FeNi2 [Cmmm]; DFT-PBE; volume: 11.2 Å³/atom
Co4GeSi3 [R3], -0.75% biaxial strain in the (0001) plane; GFN1-xTB (tight binding); volume: 11.5 Å³/atom
WMo3SSe7 [P3m1]; PBE+D3(BJ); volume: 19.4 Å³/atom
InSbTe3 [Cc]; MACE-MPA-0 (machine-learned potential); volume: 38.7 Å³/atom
Ge2SiC [Cm]; DFT-PBEsol; volume: 17.3 Å³/atom
Sn3C [P3m1]; RPBE; volume: 25.5 Å³/atom
HfZr3Se8 [P-43m], at 2 GPa; MACE-MPA-0 (machine-learned potential); volume: 23.7 Å³/atom
Mg2Pb2TeSe3 [R3m]; DFT-PBE; volume: 36.1 Å³/atom
Sc3BN4 [R-3m]; CHGNet 0.3.0 (machine-learned potential); volume: 9.8 Å³/atom
AlSb [Pa-3]; r2SCAN+D3(BJ); volume: 26.6 Å³/atom; vs measured: AlSb (F-43m): volume 28.86 Å³/atom (diffraction)
matlockite-type YOCl, -1.5% equibiaxial strain in (001); DFT-PBEsol; volume: 16.2 Å³/atom; vs measured: unstrained YOCl (P4/nmm): volume 16.75 Å³/atom (diffraction)
TiS3 [P21/m], +0.75% biaxial strain in the (001) plane; GFN1-xTB (tight binding); volume: 16.4 Å³/atom; vs measured: unstrained TiS3 (P21/m): volume 18.12 Å³/atom (293 K, diffraction)
InAlS3 [R3c], +2% equibiaxial strain in (0001); DFT-PBEsol; volume: 19.7 Å³/atom
R8 Sn; DFT-PBEsol; volume: 30.2 Å³/atom; vs measured: Sn (I41/amd): volume 27.06 Å³/atom (298 K, diffraction)
cristobalite-type GeO2 [P4_12_12]; CHGNet 0.3.0 (machine-learned potential); volume: 15.2 Å³/atom; vs measured: GeO2 (P42/mnm): volume 9.26 Å³/atom (diffraction)
Nb3Mo3Al2 [R32], +1% equibiaxial strain in (0001); revPBE; volume: 16.7 Å³/atom